DFT results

La₂NiO₆Ti (space group P4/mmm, No. 123)
functional: PBEsol
calculated bandgap: 0.00 eV

chalcopyrite MgSiN2 (space group I-42d)
functional: HSE06@PBE
calculated bandgap: 4.78 eV
lab value: MgSiN2 (Pna21): band gap = 5.6 eV (X-ray emission and absorption)

Li2Mn2CoO8 (space group C2/m), -2% biaxial strain in the (001) plane
functional: PBEsol
remark: doubtful
calculated bandgap: 0.00 eV

CaCdCl₄, 2D sheet
functional: HSE06
calculated bandgap: 5.50 eV

Mo₂SeTe₃ (space group P3m1, No. 156), uniaxial [112̄0] strain of +1.5%
functional: GW (G₀W₀@LDA)
remark: doubtful
calculated bandgap: 0.83 eV

GeHfO₈SiZr (space group I4̄, No. 82)
functional: PBE
calculated bandgap: 4.05 eV

Si₄TiWZr₂ (space group Pm, No. 6)
functional: PBEsol
calculated bandgap: 0.00 eV

Cl₂Zn (space group R3̄m, No. 166)
functional: HSE03
calculated bandgap: 5.44 eV

Al₄As₅Ga (space group Cm, No. 8), uniaxial [001] strain of -1%
functional: mBJ
calculated bandgap: 2.09 eV

rhombohedral BiFeO3 (space group R3c), +3.6% biaxial strain in the (0001) plane
functional: WC
calculated bandgap: 0.81 eV

AlB₅N₆ (space group P6̄2m, No. 189), uniaxial [11̄00] strain of +1.5%
functional: rev-vdW-DF2
calculated bandgap: 3.72 eV

GeS, 2D sheet, under an in-plane biaxial strain of +3%
functional: HSE06@PBE
calculated bandgap: 2.65 eV

HgPbS₈Zn₆ (space group P3m1, No. 156), same cell size and shape as CdHgZn₆S₈
functional: PBE+D3(BJ)
calculated bandgap: 0.40 eV

SrAl2HfO6 (space group Imm2)
functional: HSE06@PBE
calculated bandgap: 5.94 eV

Ge3Si3N8 (space group Pm)
functional: PBE0@PBE
calculated bandgap: 5.54 eV

GeHfSi₃Ti (space group C2, No. 5), -1.2% (001) biaxial strain
functional: PBE
calculated bandgap: 0.00 eV

TiSi3O8 (space group P3m1)
functional: LDA
calculated bandgap: 4.20 eV

tetragonal LiO₂Y
functional: PBEsol
calculated bandgap: 4.31 eV

Ge₅Si₄Sn (space group Cm, No. 8)
functional: PBE
calculated bandgap: 0.30 eV

Cr3NiSb4 (space group P-3m1)
functional: LAK
calculated bandgap: 0.00 eV

C₄Mo₃Ta (space group Cmmm, No. 65)
functional: PBEsol
calculated bandgap: 0.00 eV

Ba₂O₆TiZr (space group I4mm, No. 107), same cell size and shape as Pb₂ZrTiO₆
functional: PBE
calculated bandgap: 2.45 eV
lab value: unstrained Ba2O6TiZr (alloy, Pm-3m): band gap = 3.3 eV (diffuse reflectance)

GeO₈Si₂Sn (space group P1, No. 1)
functional: r²SCAN+D3(BJ)-ATM
calculated bandgap: 3.92 eV

As₂S₂Te (space group I4₁md, No. 109)
functional: r²SCAN+D3(BJ)
calculated bandgap: 0.19 eV

Hg₂SSe (space group P3m1, No. 156)
functional: r²SCAN+rVV10
calculated bandgap: 0.00 eV

hawleyite (CdS), +2% strain along the [001] axis, no transverse cell relaxation
functional: HSE06@PBE
calculated bandgap: 1.95 eV
lab value: unstrained CdS (sphalerite, F-43m): band gap = 2.42 eV (298 K)

LuPd₂ (space group I4/mmm, No. 139)
functional: PBE
calculated bandgap: 0.00 eV

W2Mo2Se7Te (space group Cm), -0.75% biaxial strain in the (100) plane
functional: HSE06@PBE
calculated bandgap: 1.35 eV

PbZn2PSb (space group P4mm)
functional: SCAN
calculated bandgap: 0.00 eV

Mg₂SSe (space group P3m1, No. 156)
functional: GW (G₀W₀@LDA)
calculated bandgap: 3.92 eV

HfO₆Sn₂Ti (space group I4mm, No. 107), under 4 GPa
functional: RPBE
remark: doubtful: it relaxed to a cell whose proportions differ from the given one's by over 8%
calculated bandgap: 1.56 eV

B31 NiSi, under 6 GPa
functional: PBEsol
calculated bandgap: 0.00 eV
lab value: NiSi (Pnma) at ambient pressure: band gap = 0 eV (a metal, no gap)